anhydrite (CaSO4): calculated and measured properties

Shear modulus: calculated: DFT-r2SCAN 34 GPa; r2SCAN+rVV10 34 GPa; DFT-PBEsol 32.07 GPa | expt.: 29.1 GPa (anhydrite, isotropic polycrystalline average)
Highest zone-center phonon (calculated without LO-TO splitting): calculated: MACE-MPA-0 (machine-learned potential) 1074 cm⁻¹; DFT-PBEsol 1126 cm⁻¹; DFT-r2SCAN 1152 cm⁻¹ | expt.: 1160 cm⁻¹ (Raman)